First-principles data

Compound  Symmetry  System  experiment  Theory  Remark  Result
AgCo  P-3m1  -  -  WC  -  density of states N(E) averaged over approximately E$_F$ ± 0.4 eV 0.926 states/eV per atom; DOS spin polarization near E$_F$ -66.32 %; largest local magnetic moment (spin contribution) 1.810 μB
InGa2P2Sb  Imm2  (010) surface, 8.2 Å film  -  hybrid DFT (HSE06)  -  E$_{vac}$ − E$_{VBM}$ 4.7 eV
RuNb$_4$Ta$_5$  P4/mmm  -  -  DFT (PBEsol)  -  density of states N(E) averaged over approximately E$_F$ ± 0.2 eV 1.033 states/eV per atom; G$_{Hill}$ 61.78 GPa; Hill-averaged Young's modulus 168.8 GPa; single-crystal elastic constant C11 294.2 GPa; single-crystal elastic constant C12 182.8 GPa; single-crystal elastic constant C13 156.8 GPa
PtRh$_4$Ti$_5$  P4/mmm  (101) slab, 8.6 Å film  -  DFT (r2SCAN)  -  surface energy 2.3 J/m2
Ni$_2$Cu$_2$Ca$_3$As$_4$  P-3m1  neutral point defect $\mathrm{V_{Ni}}$, 33-atom cell  -  OFR2  -  density of states N(E) averaged over approximately E$_F$ ± 0.4 eV 0.407 states/eV per atom
PdNiTi$_2$  Cmmm  -  -  HSE12  -  density of states N(E) averaged over approximately E$_F$ ± 0.4 eV 0.768 states/eV per atom
Hf4SnSe8Te2  P3m1  As substituting for Te (site 1 of 2), 1 in 6  -  r²SCAN+D3(BJ)  -  density of states N(E) averaged over approximately E$_F$ ± 0.4 eV 0.109 states/eV per atom
MoCs$_2$OCl$_5$  I4mm  (100) slab, 14.3 Å film  -  r²SCAN+D3(BJ)  -  electron affinity χ 4.5 eV
Pt$_{17}$ZnSi$_9$  Cm  -  -  DFT (PBEsol)  -  unit-cell parameter a 9.554 Å; unit-cell edge length b 11.37 Å; lattice parameter c 7.368 Å
Cs2CeCl6  P-3m1  (0001) surface, 18.0 Å film  -  DFT (r2SCAN)  -  electron affinity χ 5.4 eV
Al$_4$Ni$_3$Rh  P4/mmm  point defect $\mathrm{Mn_{Ni}}$ (site 1 of 2), 1 in 12  -  r²SCAN+rVV10  -  substitution energy 1.1 eV
CdMgSSe  Cm  (010) slab, 6.3 Å film  -  hybrid DFT (HSE06)  -  electron affinity χ 3.3 eV
Ni$_5$Co$_3$  P2/m  neutral point defect $\mathrm{Co_{Ni}}$ (site 1 of 3), 32-atom cell  -  DFT (r2SCAN)  -  average outward movement of the atoms coordinating the defect site 0.001 Å; largest displacement of a host atom 0.019 Å
Ba$_2$SeTe  Pmmn  (010) slab, 16.9 Å film  -  hybrid DFT (HSE06)  -  calculated smallest direct gap 2.383 eV
ScTiNi4Al2  P4/mmm  Cd substituting for Al (14-fold site), 1 in 8  -  DFT (r2SCAN)  -  substitution energy 1.2 eV
Y4HfN5  I4/m  (110) surface, 21.3 Å film  -  r²SCAN+SOC  doubtful: it includes the strain energy of another functional's geometry  surface energy 1.9 J/m2
chalcopyrite GaCuTe$_2$  -  point defect $\mathrm{Pt_{Cu}}$, 1 in 8  -  DFT (r2SCAN)  -  substitution energy 0.7 eV
TiNaKF$_6$  P312  neutral point defect $\mathrm{K_{i}}$, 27-atom cell  -  DFT-LDA  -  calculated widest gap in the density of states around E$_F$ 5.243 eV; calculated energy separation between the highest filled and lowest empty states 0.000 eV
Ni7In3  C2/m  (100) surface, 19.5 Å film  -  PET-OMat-S (machine-learned potential)  -  surface energy 1.3 J/m2
Ga$_5$InP$_2$As$_4$  Cm  neutral point defect $\mathrm{Ga_{As}}$ (site 2 of 4), 36-atom cell  -  mTASK  doubtful  total spin moment per cell 0.000 μB
Mo$_2$TaCN$_2$  P-6m2  (11-20) slab, 8.7 Å film  -  GAM  -  calculated energy band gap 0.0 eV
FeCo7Ni2  P-1  Mn substituting for Co (next to 9 Co, 1 Fe and 2 Ni), 1 in 21  -  DFT (r2SCAN)  -  unit-cell parameter a 4.308 Å; unit-cell edge length b 4.328 Å; lattice parameter c 6.557 Å; average of the 12 shortest interatomic distances from the doping site 2.538 Å; relative variation of the volume per atom 1.014 %
rock-salt MgO  -  -  volume = 9.34 Å³/atom (diffraction)  r²SCAN+D3(BJ)  -  atomic volume 9 Å³ per atom
NiMn$_2$Cr  Fm-3m  -  -  DFT (PBEsol)  doubtful; without LO-TO splitting  highest phonon wavenumber at q = 0 (without LO–TO splitting) 259 cm^-1
YSc2N3  Pmmn  -  -  hybrid DFT (HSE06)  -  calculated smallest direct gap 0.964 eV
Ni2AuCu8  -  (001) film, about 11 Å thick (on the ordered crystal's own axes), with Li for the outermost Cu  -  hybrid DFT (HSE06)  -  calculated energy band gap 0.0 eV
ZrHfC  P3m1  neutral point defect $\mathrm{V_{Zr}}$, 27-atom cell  -  DFT (PBEsol)  -  density of states N(E) averaged over approximately E$_F$ ± 0.4 eV 0.770 states/eV per atom
Ru7Rh2Ni  P3m1  Co substituting for Ru (site 5 of 7), 14.3% Co  -  optB86b-vdW  -  density of states N(E) averaged over approximately E$_F$ ± 0.4 eV 1.111 states/eV per atom; DOS spin polarization near E$_F$ -1.87 %; total spin moment per cell 1.812 μB; largest local magnetic moment (spin contribution) 1.392 μB
Zr3NbTe8  R-3m  Sb substituting for Nb, 1 in 4  -  r²SCAN+D3(BJ)  -  unit-cell parameter a 7.895 Å; lattice parameter c 20.87 Å; average of the 6 shortest interatomic distances from the doping site 2.998 Å; relative variation of the volume per atom 2.201 %
Pb$_6$Se$_5$Te  P-3m1  -  -  DFT (PBEsol)  doubtful: the gap is so narrow that the bands may be inverted  average electron effective mass 0.11 m₀
V$_2$MgSr$_3$O$_9$  P-3m1  point defect $\mathrm{Si_{V}}$, 1 in 6  -  DFT (PBEsol)  -  total spin moment per cell 1 μB; largest local magnetic moment (spin contribution) 0.113 μB
Al$_5$Ga$_2$SiP$_2$Sb$_6$  P1  far pair  -  DFT (r2SCAN)  doubtful: the reference from which the result counts may be unsound  E$_{int}$ of the pair (< 0 for attraction) -0.145 eV